K2PdHg2 in Cmce, (111) surface; r2SCAN+rVV10; surface energy 0.44 J/m²
Bi$_2$CsGa$_4$Si$_8$Zr$_{14}$ in Immm, no. 71, (001)-oriented surface; r2SCAN; surface energy 0.24 J/m²
K2BiNbO6 in R-3; HSE06; theoretical least direct gap 3.29 eV; theoretical band gap with spin-orbit coupling 3.26 eV
MnPtSb in F$\bar{4}$3m, no. 216; r2SCAN; volume 20.0 Å³ per atom [lab value: volume = 19.81 Å³/atom (diffraction)]
MgAs2O6 in P42/mnm; r2SCAN+rVV10; bulk modulus 215 GPa
TKP in Pnma, no. 62; r2SCAN; bulk modulus 42 GPa
SnGeO4 in Cmmm; B3LYP; formation energy -1.60 eV per atom
Rh$_5$Y in P6/mmm, no. 191, (0001)-oriented surface, slab: large; BEEF-vdW, on RPBE's structures; adsorption energy of H by BEEF-vdW -0.56 eV; adsorption energy of CH3 by BEEF-vdW 0.35 eV; adsorption energy of H less that of CH3 by BEEF-vdW -0.91 eV
CaNi4Ga6 in P-6m2, (30-31) surface, no spin; r2SCAN; surface energy 1.28 J/m²
MoSi2P4 in R3m; HSE06; theoretical band gap 1.18 eV
titanium(IV) oxide in Pbca, no. 61; r2SCAN; volume 9.6 Å³ per atom [lab value: TiO2 (P42/mnm): volume = 10.40 Å³/atom (diffraction)]
FeGa$_2$Ni$_{15}$Sb$_2$ in R$\bar{3}$m, no. 166; r2SCAN; density 9.42 g/cm³; energy above competing phases 31 meV/atom; cohesive energy 4.42 eV/atom; states at Fermi level 0.59 per eV per atom
β-plumbous oxide in Pbcm, no. 57; r2SCAN+rVV10; density 9.64 g/cm³; energy above competing phases -193 meV/atom; cohesive energy 4.24 eV/atom [lab value: density = 9.6 g/cm³ (β, orthorhombic (massicot)), cohesive energy = 3.4134 eV per atom (yellow, 0 K)]
CoFeSiTi in R$\bar{3}$m, no. 166; r2SCAN; formation energy -0.57 eV per atom
AgF$_6$Sn in P$\bar{1}$, no. 2, (010)-oriented surface; r2SCAN+rVV10; semilocal ionisation energy 9.14 eV; semilocal electron affinity 8.14 eV
Cu3Nb7O19 in R-3c; r2SCAN+U; density 5.56 g/cm³; energy above competing phases 29 meV/atom